According to DFT (PBE), Al3Ga2N6Sc in C2/m has a cell volume per atom of 9 Å3/atom.
At the PET-MAD-S 1.6 (machine-learned potential) level, CsI6RbSn in F-43m shows a cell volume per atom of 44 Å3/atom.
At the DFT (PBEsol) level, Al6AsN3P2 in P31m shows a cell volume per atom of 15 Å3/atom.
In experiments on Pb (Fm-3m), the volume is 30.33 Å³/atom (diffraction). According to DFT (PBEsol), Pb in Fm-3m has a cell volume per atom of 30 Å3/atom.
At the DFT (PBEsol) level, RbCdBr3 in Pm-3m shows a cell volume per atom of 33 Å3/atom.
According to TPSS, InO3Sc in R32 has a cell volume per atom of 13 Å3/atom.
When AgPt3 (Pm-3m) is measured, the volume is 14.83 Å³/atom (diffraction). At the rev-vdW-DF2 level, L12 AgPt3 in Pm-3m shows a cell volume per atom of 16 Å3/atom.
At the PET-OMAD-S+D3(BJ) (machine-learned potential) level, GaInSeTe in P3m1 shows a cell volume per atom of 28 Å3/atom.
According to LDA+U, O6Pb2TiZr in R3m has a cell volume per atom of 13 Å3/atom.
According to DFT-LDA, Ti2Ag in I4/mmm has a cell volume per atom of 16 Å3/atom.
At the GFN1-xTB (tight binding) level, AlAsGaP in Cm shows a cell volume per atom of 22 Å3/atom.
When AlNi (Pm-3m) is measured, the volume is 11.96 Å³/atom (diffraction). At the SevenNet-l3i5 (machine-learned potential) level, CsCl-type AlNi shows a cell volume per atom of 12 Å3/atom.
At the DFT (PBEsol) level, AlP2Sc in P3m1 shows a cell volume per atom of 23 Å3/atom.
According to PET-MAD-S 1.6 (machine-learned potential), Ag2Na2STe in P4mm has a cell volume per atom of 23 Å3/atom.
In experiments on Hf3P2 (Pnma), the volume is 17.84 Å³/atom (293 K, diffraction). According to PET-OMat-S (machine-learned potential), Hf3P2 in Pnma has a cell volume per atom of 18 Å3/atom.
At the DFT (PBEsol) level, Ge2N4Sn in Pm shows a cell volume per atom of 14 Å3/atom.
At the DFT-LDA level, Na2ZnSnO4 in C2/m shows a cell volume per atom of 11 Å3/atom.
According to r2SCAN meta-GGA, InSn in Cmme has a cell volume per atom of 27 Å3/atom.
According to PET-OMAD-S (machine-learned potential), BiO8SbV2 in P422 has a cell volume per atom of 12 Å3/atom.
According to DFT (PBEsol), AsSSe2Tl3 in Cm has a cell volume per atom of 27 Å3/atom.
Experiment gives Cl3CsPb (Pm-3m) a volume of 35.22 Å³/atom (diffraction). According to DFT (PBEsol), cubic Cl3CsPb in Pm-3m has a cell volume per atom of 35 Å3/atom.
When BP (F-43m) is measured, the volume is 11.77 Å³/atom (diffraction). At the PET-OMAD-S+D3(BJ) (machine-learned potential) level, zinc blende BP shows a cell volume per atom of 11 Å3/atom.
At the DFT (PBEsol) level, Ti2TaNbMo2Si12 in C2 shows a cell volume per atom of 14 Å3/atom.
According to r2SCAN+D3(BJ)-ATM, Cl5Cs4GeI7Sn in P1 has a cell volume per atom of 39 Å3/atom.
At the PET-OMat-S (machine-learned potential) level, Al2Co3Fe in P-3m1 shows a cell volume per atom of 12 Å3/atom.
According to MACE-MPA-0+D3(BJ) (machine-learned potential), HfO8Ti2Zr in Cm has a cell volume per atom of 13 Å3/atom.
At the PET-OMat-S (machine-learned potential) level, GeHfN4Sn2 in Cm shows a cell volume per atom of 16 Å3/atom.
According to r2SCAN+D3(BJ), HfSSe in C2/m has a cell volume per atom of 24 Å3/atom.
According to DFT (PBE), CsCl-type CsBr in Pm-3m has a cell volume per atom of 42 Å3/atom.
At the PET-OMat-S (machine-learned potential) level, Cd6S5Se in Cm shows a cell volume per atom of 27 Å3/atom.
According to DFT (PBEsol), As8Ni3Pt in R-3 has a cell volume per atom of 16 Å3/atom.
According to PET-OMat-S (machine-learned potential), CN3Ti8 in Cmmm has a cell volume per atom of 13 Å3/atom.